G0W0 from r2SCAN, plus r2SCAN's shift by spin-orbit coupling gives Tl2Te3 (Cc) (on the r2SCAN+rVV10 structure) a theoretical E<sub>g</sub>^dir of 1.01 eV. Experimentally, Tl2Te3 (C2/c) has a band gap of 0.7 eV. r2SCAN0 gives α-Sr3(PO4)2 (R-3m) a theoretical E<sub>g</sub>^dir of 8.97 eV. MS2 gives AgBiP<sub>2</sub>S<sub>6</sub> (P-1, No. 2) (remark: it relaxed far from the starting structure) a theoretical E<sub>g</sub>^dir of 1.55 eV. As measured, AgBiP2S6 (P-1) has a band gap of 1.7 eV (powder, 295 K, diffuse reflectance). r2SCANh gives LiClO4 (Pnma) a theoretical E<sub>g</sub>^dir of 8.24 eV. an optimally tuned hybrid with spin-orbit coupling predicts that chalcopyrite lithium indium telluride (structure relaxed with r2SCAN+rVV10) has a theoretical E<sub>g</sub>^dir of 2.52 eV. When LiInTe2 (I-42d) is measured, the band gap is 1.46 eV (chalcopyrite). CAM-B3LYP predicts that potassium palladium selenide (K<sub>2</sub>PdSe<sub>10</sub>) (Pbam, No. 55) (structure relaxed with r2SCAN+rVV10) has a theoretical E<sub>g</sub>^dir of 4.27 eV. evGW0 gives chalcopyrite AgAlSe2 (I-42d) (on the r2SCAN structure) a theoretical E<sub>g</sub>^dir of 2.77 eV. Measurements on it find a band gap of 2.55 eV. G0W0 from HSE06 predicts that cubic perovskite barium zirconate (using the r²SCAN-relaxed structure) has a theoretical E<sub>g</sub>^dir of 5.89 eV. When it is measured, the smallest direct gap is 4.89 eV (cubic perovskite, UV-visible transmittance). B3LYP predicts that potassium silver vanadium sulfide (K<sub>2</sub>AgVS<sub>4</sub>) (Fddd, No. 70) has a theoretical E<sub>g</sub>^dir of 2.85 eV. DD-RSH-CAM with spin-orbit coupling predicts that mercury indium sulfide thiospinel (using the r²SCAN-relaxed structure) has a theoretical E<sub>g</sub>^dir of 1.90 eV. Measurements on HgIn2S4 (Fd-3m) find a smallest direct gap of 1.75 eV (optical reflection). HSE06+D3 gives nickel(II) sulfate (Cmcm, No. 63) (remark: D3 may have made this false) a theoretical E<sub>g</sub>^dir of 5.30 eV. G0W0 from PBE predicts that wolframite-type magnesium tungstate (using the r²SCAN-relaxed structure) has a theoretical E<sub>g</sub>^dir of 5.25 eV. Measurements on it find a band gap of 4.06 eV (wolframite, direct, optical absorption). HSE06 predicts that zircon dysprosium vanadate (remark: 4f levels left out) has a theoretical E<sub>g</sub>^dir of 4.59 eV. In experiments on it, the band gap is 3.72 eV (powder, diffuse reflectance). r2SCANh predicts that tetrapotassium hexaniobate (Pna2<sub>1</sub>, No. 33) has a theoretical E<sub>g</sub>^dir of 4.17 eV. In the lab, it shows a band gap of 3.4 eV (layered structure). SCAN predicts that mixed-valence perovskite CsAuCl<sub>3</sub> has a theoretical E<sub>g</sub>^dir of 0.95 eV. MS2 predicts that cesium cadmium gold sulfide (CsCdAuS<sub>2</sub>) (Cmme, No. 67) has a theoretical E<sub>g</sub>^dir of 2.51 eV.